Computed values

Task: estimate the DFT (LDA) result for CsRbSnF6 (No. 156).
Answer: V/N 15.8 Å3/atom

Q: What does DFT (PBE) give for CuGaSi (F-43m)?
A: The V/N is 16.6 Å3/atom.

Task: estimate the DFT (PBEsol) result for In2CTe (R3m) (+2% biaxial strain in the (0001) plane).
Answer: V/N 25.1 Å3/atom

Q: What does SevenNet-0 (machine-learned potential) give for TaZrCN (No. 160)?
A: The V/N is 11.8 Å3/atom.

Task: estimate the PET-OMat-S (machine-learned potential) result for Zr2MoRu3Si3 (Amm2) (-2% uniaxial strain along [100]).
Answer: V/N 15.3 Å3/atom

Q: What does DFT (PBEsol) give for willemite-II trisilicon tetranitride (-2.4% isotropic strain within the (111) plane)?
A: The V/N is 9.3 Å3/atom.
When unstrained Si3N4 (P63/m) is measured, the volume is 10.42 Å³/atom (diffraction).

Task: estimate the DFT (PBE) result for Y2Co3Si5 (C2/c).
Answer: V/N 14.8 Å3/atom

Q: What does rVV10 give for Hf3SnS8 (No. 164)?
A: The V/N is 23.0 Å3/atom.

Task: estimate the DFT (r2SCAN) result for Ru2Pt (No. 12).
Answer: V/N 14.2 Å3/atom

Q: What does PET-MAD-S 1.6 (machine-learned potential) give for GaAlSb2 (P3m1)?
A: The V/N is 29.2 Å3/atom.

Q: What does DFT (LDA) give for potassium tetrafluorogallate (No. 119)?
A: The V/N is 14.5 Å3/atom.
As measured, KGaF4 (Pnma) has a volume of 14.56 Å³/atom (diffraction).

Q: What does SevenNet-0 (machine-learned potential) give for AgPbAs (No. 131)?
A: The V/N is 30.0 Å3/atom.

Q: What does SevenNet-0 (machine-learned potential) give for wurtzite cadmium(II) telluride (No. 186)?
A: The V/N is 36.4 Å3/atom.
In the lab, CdTe (F-43m) shows a volume of 34.01 Å³/atom (diffraction).

Task: estimate the DFT (r2SCAN) result for CoSb3 (Im-3) (+0.5% uniaxial strain along [111]).
Answer: V/N 23.2 Å3/atom
When unstrained CoSb3 (Im-3) is measured, the volume is 23.69 Å³/atom (diffraction).

Q: What does DFT (LDA) give for In2AlAsSb2 (No. 156)?
A: The V/N is 29.9 Å3/atom.

Q: What does MACE-MPA-0 (machine-learned potential) give for ordered Hf0.25Ti0.75Si (No. 6) (ε_[001] = +2.4%, uniaxial)?
A: The V/N is 15.5 Å3/atom.

Task: estimate the DFT (PBEsol) result for Ga5SbP2As4 (No. 146).
Answer: V/N 23.0 Å3/atom

Task: estimate the DFT (PBE) result for cubic perovskite lanthanum gallium oxide.
Answer: V/N 12.0 Å3/atom
Experiment gives LaGaO3 (Pnma) a volume of 11.74 Å³/atom (diffraction).

Task: estimate the GFN1-xTB (tight binding) result for clausthalite (lead monoselenide).
Answer: V/N 26.0 Å3/atom
In experiments on it, the volume is 28.67 Å³/atom (298 K, diffraction).

Task: estimate the rigid-ion Morse (force field) result for ordered Ba0.8Ca0.2ZrO3 (No. 65).
Answer: V/N 14.6 Å3/atom

Q: What does PET-OMat-S (machine-learned potential) give for lead metaantimonate (No. 162) (+1.6% isotropic strain within the (10-10) plane)?
A: The V/N is 15.6 Å3/atom.
In the lab, unstrained PbSb2O6 (P-31m) shows a volume of 14.54 Å³/atom (diffraction).

Q: What does PET-MAD-S 1.6 (machine-learned potential) give for Li2TaNbO6 (R-3) (-1.5% biaxial strain in the (11-20) plane)?
A: The V/N is 10.3 Å3/atom.

Task: estimate the DFT (r2SCAN) result for TiNb2TaC4 (P2/m).
Answer: V/N 11.0 Å3/atom

Q: What does MACE-MPA-0 (machine-learned potential) give for MgSnO3 (R3m)?
A: The V/N is 13.7 Å3/atom.

Task: estimate the DFT (PBEsol) result for B32 LiCd.
Answer: V/N 17.9 Å3/atom

Task: estimate the DFT (LDA) result for CoFe2Pt4Ni5 (No. 25).
Answer: V/N 11.9 Å3/atom

Q: What does DFT (PBEsol) give for Al2S3 (R-3c) (+3% biaxial strain in the (0001) plane)?
A: The V/N is 17.8 Å3/atom.

Task: estimate the MACE-MPA-0 (machine-learned potential) result for Hf3SiO8 (No. 12) (+1% isotropic strain within the (010) plane).
Answer: V/N 11.6 Å3/atom

Task: estimate the PBE+D3(BJ) result for TaMo3S6Se2 (No. 6) (-1% isotropic strain within the (001) plane).
Answer: V/N 17.9 Å3/atom

Q: What does DFT (PBEsol) give for ordered Ge0.75Si0.25O2 (No. 10)?
A: The V/N is 9.1 Å3/atom.

Task: estimate the DFT (r2SCAN) result for rhombohedral BiAlO3 (R3c).
Answer: V/N 11.1 Å3/atom

Q: What does SevenNet-l3i5 (machine-learned potential) give for bcc molybdenum?
A: The V/N is 15.9 Å3/atom.
In experiments on Mo (Im-3m), the volume is 15.59 Å³/atom (diffraction).